DFT results

Si5C3 in P-4m2, at 1.5 GPa / N12 / calculated energy gap: 0.00 eV
Ru3Si2B2 in Cmmm / DFT-PBEsol (remark: without LO-TO splitting) / maximum zone-center phonon frequency (no LO-TO splitting): 1000 1/cm
rhombohedral Mg₂ScN in R-3m / BEEF-vdW / lowest zone-centre optic mode frequency (negative when imaginary): 63.40 1/cm
monoclinic C₅FeO₅ in C2/c, at a pressure of 4.5 GPa / HSE06+D3(BJ) / calculated energy gap: 4.67 eV
M'-LuTaO₄, +2% biaxial strain parallel to (100), zero out-of-plane strain / BEEF-vdW / average electron effective mass: 2.24 m_0
Ta2W4Mo in R-3m / EAM (force field) / bulk elastic modulus: 260 GPa
C6H5FN2 in P-1 / rVV10 (remark: doubtful) / average electron effective mass: 5.24 m_0
monoclinic C₅H₁₀N₂O₆ in P2₁, at a pressure of 6 GPa / M06-2X / calculated minimum direct band gap: 9.660 eV
hexagonal CoNi₅ in P-62m / PET-OMat-S (machine-learned potential) / elastic stiffness constant C44: 65.35 GPa / νH: 0.312 / polycrystalline longitudinal sound velocity: 5.867 km/s / transverse elastic wave velocity in the polycrystal: 3.068 km/s / elastic Debye temperature θD: 462.1 K
tetragonal AcInOSe₂ in P4/nmm / MS2 / hole effective mass (harmonic mean over directions): 0.505 m_0
rhombohedral Mg₂Al₃GaO₈ in R-3m / DFT-r2SCAN / calculated energy gap: 5.32 eV
BeCu2PbSe4 in Ama2 / DFT-PBEsol / formation energy from the elements: -0.30 eV/atom
orthorhombic AgSn₂Se₃ in Immm, (001) plane strained biaxially by -1% / SevenNet-0 (machine-learned potential) / E_strain: 1.238 meV/atom / direction-averaged in-plane stress σip (positive for tension): -0.796 GPa
monoclinic Na₆CdSn₂ in C2/m, at a pressure of 4 GPa / DFT-r2SCAN / cell volume per atom: 24.5 Å^3/atom
tetragonal RhPdNi₂Si₂ in P4mm / DFT-PBEsol / formation energy from the elements: -0.75 eV/atom
orthorhombic Y₂S₃ in Fddd, (001) plane strained biaxially by -1% / DFT-r2SCAN / distance from Y to its farthest first-shell neighbor: 2.760 Å / lattice strain Δd/d0 of the (001) planes: 0.577 %
V2Re7 in P-3m1, -2.4% biaxial strain in the (0001) plane, other dimensions held / MS0 / density of states N(E) averaged over approximately EF ± 0.2 eV: 0.720 states/eV per atom
Rh2Ga2Ge in P-3m1 / DFT-r2SCAN / cell volume per atom: 15.5 Å^3/atom
HfZr2TiN4 in C2 / DFT-HSE06 / calculated energy gap: 0.00 eV
β-MoSi2 in P6222, +1.5% uniaxial strain along [0001] / DFT-PBEsol / cell volume per atom: 13.3 Å^3/atom; vs measured: unstrained MoSi2 (I4/mmm): volume 13.42 Å³/atom (diffraction)
tetragonal Ti₃Pd₅ in P4/mmm, at a pressure of 5 GPa / HSE12s+SOC / cell volume per atom: 14.8 Å^3/atom
tetragonal Y₄Rh₃Pt in P4/mmm, (110) plane strained biaxially by +2% / DFT-PBEsol (remark: doubtful) / E_strain: 7.301 meV/atom
hexagonal Sc₆ZnTe₂ in P-62m / PET-OMat-S (machine-learned potential) / cell volume per atom: 22.6 Å^3/atom
BaRhO6Br in P312 / MS2 / average electron effective mass: 1.88 m_0
tetragonal Sc₅CoGa₄ in P4/mmm / SCAN / density of states N(E) averaged over approximately EF ± 0.2 eV: 0.376 states/eV per atom / near-EF spin polarization: 17.84 % / maximum local spin moment: 1.413 μ_B
orthorhombic Nb₃Ir₄Ge₄ in Immm / DFT-r2SCAN / cell volume per atom: 15.9 Å^3/atom
monoclinic ordered ScSi₁.₅Ge₀.₅ in Pm / DFT-PBEsol (remark: doubtful: it relaxed to a cell whose proportions differ from the given one's by over 8%) / formation energy from the elements: -0.63 eV/atom
monoclinic ordered Al₀.₅Ga₀.₅Te in Cm / DFT (LDA) (remark: doubtful: it includes the strain energy of another functional's geometry) / formation energy from the elements: -0.31 eV/atom
cubic UAl₂ in Fd-3m, under uniaxial strain of +2% in the [001] direction / TM / density of states N(E) averaged over approximately EF ± 0.2 eV: 1.655 states/eV per atom / near-EF spin polarization: 43.32 % / maximum local spin moment: 2.284 μ_B / E_strain: 4.443 meV/atom / uniaxial normal stress (compression negative): 3.806 GPa
tetragonal Ca₅Pt₂Sn in I4/mcm / SevenNet-l3i5 (machine-learned potential) / cell volume per atom: 27.8 Å^3/atom
tetragonal Ba₂Sc₂O₅ in P4/mmm / DFT-HSE06 / formation energy from the elements: -3.28 eV/atom
tetragonal Cs₅CoSeO₂ in P4/mmm / MS-PBEl / magnetic moment per atom: 0.22 μB per atom